Computed values

1. monoclinic AsAuCuK4P (Cm), at 3 GPa: r2SCAN calculated Eg (direct) 1.281 eV
2. trigonal Cd5PbS3Se3 (P3m1), in the Cd5HgS3Se3 lattice: PBEsol calculated Eg (direct) 1.127 eV
3. trigonal C6N6Na2Pt (P-31m): GW (G₀W₀@HSE06) calculated Eg (direct) 9.562 eV
4. tetragonal ordered Zr0.5Ti0.5O2 (I41md), at 12 GPa: HSE06 calculated Eg (direct) 4.265 eV [measured: Zr0.5Ti0.5O2 (alloy, Pbcn) at ambient pressure: band gap = 3.65 eV (diffuse reflectance at room temperature)]
5. Cs3Ag2I (P4/mmm): r2SCAN+rVV10 calculated Eg (direct) 1.265 eV
6. orthorhombic Cu2GeS4Zn (Ama2), (001) in-plane biaxial strain of -1%: HSE06 calculated Eg (direct) 1.688 eV, median optical transition energy E_med 6.876 eV, strain energy per atom 1.338 meV/atom, mean in-plane stress (negative in compression) -1.069 GPa [measured: unstrained Cu2GeS4Zn (Pmn21): smallest direct gap = 2.38 eV (300 K, electrolyte electroreflectance)]
7. hexagonal MoSe6W2 (P-6m2): r2SCAN+rVV10 calculated Eg (direct) 1.341 eV
8. trigonal OSeSn (P31), (0001) in-plane biaxial strain of -1%: mTASK calculated Eg (direct) 2.643 eV